Measurements on Li5ReO6 (P3112) find a volume of 8.62 Å³/atom (diffraction). According to r²SCAN, Li5ReO6 (P3112) has a volume of 9 Å³ per atom.
According to r²SCAN, Lu3MnPd4 (Im-3m) has a volume of 19 Å³ per atom.
According to r²SCAN, CaSn2 (Imma) has a formation energy of -0.4 eV per atom.
According to r²SCAN, PdCd2 (P4/mmm) has a magnetic moment of 0.0 μB per atom.
According to r²SCAN+rVV10, Hg2NbS2 (Cmc21) has a formation energy of -0.8 eV per atom.
At the r²SCAN level, ScNbO3F2 (Pc) shows a formation energy of -3.5 eV per atom.
Experimentally, NpCl4 (I41/amd) has a formation enthalpy of -992 kJ/mol (tetragonal, 298 K). At the r²SCAN+rVV10 level, NpCl4 (I41/amd) shows a formation energy of -2.2 eV per atom.
As measured, HfS3 (P21/m) has a band gap of 1.95 eV. According to an optimally tuned hybrid with spin-orbit coupling, HfS3 (P21/m) has a calculated band gap of 2.3 eV.
Experimentally, HgIn2Te4 (I-4) has a density of 6.3 g/cm³ (defect chalcopyrite, structure assignment uncertain). At the r²SCAN+rVV10 level, defect chalcopyrite HgIn2Te4 shows a density of 6.35 g/cm³, an energy above competing phases of -23 meV/atom and a cohesive energy of 2.67 eV/atom.
At the r²SCAN+rVV10 level, Zr2SbN (P63/mmc) shows a width of the hyperbolic range of photon energy of 0.00 eV, a chroma C* of 4, a lightness L* of 77, a redness a* of 4, a yellowness b* of -1 and a least plasma energy over polarisations of 4.09 eV.
According to r²SCAN, KAg2VS4 (I-42m) has a magnetic moment of 0.0 μB per atom.
According to r²SCAN, GaAcO3 (R-3c) has a magnetic moment of 0.0 μB per atom.
At the r²SCAN level, Na3ScBr6 (P21/c) shows a magnetic moment of 0.0 μB per atom.
At the HSE06 level, LuBi2O4Cl (P4/mmm) shows a calculated least direct gap of 2.84 eV and a density of 8.74 g/cm³.
According to r²SCAN, Ba2Ga2H9F (R3) has a volume of 13 Å³ per atom.
According to r²SCAN, Sr2TiNbO5S (P4mm) has a width of the clear window above the lowest plasmon of 1.71 eV, a width of the hyperbolic range of photon energy of 0.00 eV, a chroma C* of 13, a lightness L* of 36, a redness a* of 2 and a yellowness b* of -13.
At the r²SCAN+rVV10 level, Pb2HgO3 (C2/c) shows a calculated least direct gap of 1.72 eV.
At the r²SCAN level, LiAuSn (F-43m) shows a formation energy of -0.4 eV per atom.
According to r²SCAN+rVV10, LiAl(CN2)2 (P2/m) has a density of 2.44 g/cm³, an energy above competing phases of 47 meV/atom and a cohesive energy of 5.64 eV/atom.
Measurements on Cu2SiS3 (Cc) find a band gap of 2.56 eV (powder). Measurements on Cu2SiS3 (wurtzite, P63mc) find a density of 3.81 g/cm³ (high-temperature modification). At the HSE06 level, Cu2SiS3 (Imm2) shows a calculated least direct gap of 1.23 eV, a density of 3.90 g/cm³ and an energy above competing phases of 14 meV/atom.
Measurements on AgInTe2 (I-42d) find a band gap of 1.0 eV. At the r²SCAN with spin-orbit coupling level, chalcopyrite AgInTe2 shows a band gap with spin-orbit coupling in r2SCAN of 0.40 eV.
At the r²SCAN+D4 level, CdI2-type HfSe2 shows a density-of-states mass of the electrons of 1.86 mₑ, an electrons' least distance to the next band, among the states near their edge of 2.51 eV, an electron mass in the lightest direction of 0.39 mₑ, an electron mass in the heaviest direction of 1.92 mₑ, an electrons' distance to the next band at their edge of 2.74 eV and a density-of-states mass of the holes of 1.10 mₑ.
At the r²SCAN+rVV10 level, LiSc4Se5 (R-3m) shows a least plasma energy over polarisations of 1.01 eV, a share of sunlight that a flat surface absorbs of 53 %, a plasmonic quality −ε1/ε2 at 633 nm of 0.00, a reflectance at 633 nm of 12 %, a transmittance of daylight through a film 200 nm thick of 11 % and a contrast of the reflectance between polarisations at 633 nm of 1 points.
At the r²SCAN level, Sc3Ir2Si3 (Cmcm) shows a density of 7.51 g/cm³, an energy above competing phases of 40 meV/atom, a cohesive energy of 6.15 eV/atom and a states at Fermi level of 0.41 per eV per atom.
At the r²SCAN+D4 level, ZnWO2Cl4 (I-4m2) shows a density-of-states mass of the electrons of 0.75 mₑ, an electrons' least distance to the next band, among the states near their edge of 1.12 eV, an electron mass in the lightest direction of 0.19 mₑ, an electrons' distance to the next band at their edge of 1.23 eV, a density-of-states mass of the holes of 6.37 mₑ and a holes' least distance to the next band, among the states near their edge of 0.00 eV.
According to r²SCAN+D4, (NO2)BrF6 (P2/m) has a volume of 13 Å³ per atom.
According to r²SCAN+U, Li2CoIO6 (P-1) has a formation energy of -1.2 eV per atom.
At the r²SCAN+rVV10 level, ScGaN2 (Pmc21) shows a lowest optical vibration at Γ of 114 cm⁻¹, a highest vibration at Γ, with the longitudinal shift of 757 cm⁻¹ and a mean frequency of the polar vibrations of 462 cm⁻¹.
According to GGA-PBE, ThRuBi (F-43m) has a volume of 26 Å³ per atom.
According to HSE06, Cu4TiTe4 (P-43m) has a calculated least direct gap of 1.70 eV, a density of 6.17 g/cm³ and an energy above competing phases of 10 meV/atom.
At the r²SCAN level, PaUCo2 (P2221) shows a formation energy of -0.2 eV per atom.
At the r²SCAN level, Au3VTe4 (P-43m) shows a magnetic moment of 0.0 μB per atom.